Simulation summary

According to CHGNet 0.3.0 (machine-learned potential), IrNiPt2Ta2Zn2 (space group No. 21) ((001) in-plane biaxial strain of -0.8%) (remark: without LO-TO splitting) has a top zone-centre optical mode of 154 1/cm.
According to r²SCAN+D3(BJ), antimony(III,V) oxide (space group No. 12) (remark: without LO-TO splitting) has a top zone-centre optical mode of 870 1/cm.
According to SevenNet-0 (machine-learned potential), IrMo2Zn (space group No. 123) (with the lattice vectors of Fe2IrZn) (remark: without LO-TO splitting) has a top zone-centre optical mode of 250 1/cm.
At the PET-MAD-S 1.6 (machine-learned potential) level, CaH2Pt (space group No. 166) (remark: without LO-TO splitting) shows a top zone-centre optical mode of 2147 1/cm.
At the PET-OMAD-S (machine-learned potential) level, CaAs2 (space group P21/m) (remark: without LO-TO splitting) shows a top zone-centre optical mode of 234 1/cm.
At the MEAM (force field) level, FeCo4 (space group I4/m) (remark: without LO-TO splitting) shows a top zone-centre optical mode of 284 1/cm.
At the PET-OMat-S (machine-learned potential) level, Hg2Cd2SeTe3 (space group Amm2) (remark: without LO-TO splitting) shows a top zone-centre optical mode of 156 1/cm.
According to PET-OMat-S (machine-learned potential), AuCa2Zn3 (space group No. 8) (remark: without LO-TO splitting) has a top zone-centre optical mode of 187 1/cm.
In the lab, unstrained BaO (Fm-3m) shows a highest zone-centre phonon of 146 cm⁻¹ (infrared TO mode). According to LDA, NaCl-type barium monoxide ((001) in-plane biaxial strain of +2.4%) (remark: without LO-TO splitting) has a top zone-centre optical mode of 163 1/cm.
At the PBEsol+U level, matlockite-type BrCeO (remark: doubtful: the run may have ended in a false, metastable or unconverged electronic or spin state; without LO-TO splitting) shows a top zone-centre optical mode of 422 1/cm.
According to r²SCAN, Ge4PbC3 (space group P3m1) (remark: without LO-TO splitting) has a top zone-centre optical mode of 799 1/cm.
At the PET-OMat-S (machine-learned potential) level, K2Li2SeTe (space group No. 99) (remark: without LO-TO splitting) shows a top zone-centre optical mode of 337 1/cm.